Computed values

Calculations on Zr3Si3N8 in R3 ((0001) plane strained biaxially by -2.4%) with vdW-DF-C09 yield a theoretical bandgap energy of 2.50 eV.
With DFT-HSE06, we obtain for ZrO2 in I4_1/amd (at the lattice parameters of NbO2) a theoretical bandgap energy of 4.65 eV. In experiments on unstrained ZrO2 (phase not stated), the band gap is 6.0 eV (298 K).
Calculations on ordered Ge0.875Si0.125 in P3m1 (-2.25% uniaxial strain parallel to [11-20]) with DFT-PBE yield a theoretical bandgap energy of 0.00 eV.
Calculations on Sc2In3AlN6 in Pm (-2% uniaxial strain parallel to [100]) with DFT-PBEsol yield a theoretical bandgap energy of 1.68 eV.
With DFT-HSE06, we obtain for Sr2GaNbO6 in Fm-3m a theoretical bandgap energy of 4.91 eV. When Sr2GaNbO6 (I4/m) is measured, the band gap is 3.8 eV (powder, diffuse reflectance).
Calculations on paraelectric LiNbO3 in R-3c (+3% biaxial strain in (0001), no Poisson relaxation) with mBJ yield a theoretical bandgap energy of 3.20 eV. As measured, unstrained LiNbO3 (R3c) has an optical gap of 3.78 eV.
With DFT-HSE06, we obtain for SnCdSeTe in P4mm a theoretical bandgap energy of 0.00 eV.
With DFT-r2SCAN, we obtain for GaBP2 in P-4m2 a theoretical bandgap energy of 0.66 eV.
With HSEsol, we obtain for VSn2S5Se in P3m1 (-0.8% uniaxial strain parallel to [1-100]) a theoretical bandgap energy of 0.00 eV.
With PBE0, we obtain for LiSbTi2S6 in R3 (+0.75% uniaxial strain along [0001]) a theoretical bandgap energy of 1.75 eV.
Calculations on an isolated sheet of GaSe with PW91 yield a theoretical bandgap energy of 1.80 eV.
With HSE06@PBE, we obtain for ordered Cd0.5Zn0.5F2 in I4_1/a a theoretical bandgap energy of 5.62 eV.
Calculations on Cs2Te3 in Cmc2_1 with PBE0@PBE yield a theoretical bandgap energy of 1.52 eV.
With GW (G0W0@PBE), we obtain for ordered AlP0.5As0.5 in R3m (+2% biaxial strain in (0001), no Poisson relaxation) a theoretical bandgap energy of 2.12 eV.
Calculations on tetragonal BaTiO3 with DFT-HSE06 yield a theoretical bandgap energy of 3.26 eV. When it is measured, the band gap is 3.3 eV (perovskite, approximate).
With LAK, we obtain for ordered Ta0.5Nb0.5Se4 in P422 a theoretical bandgap energy of 0.00 eV.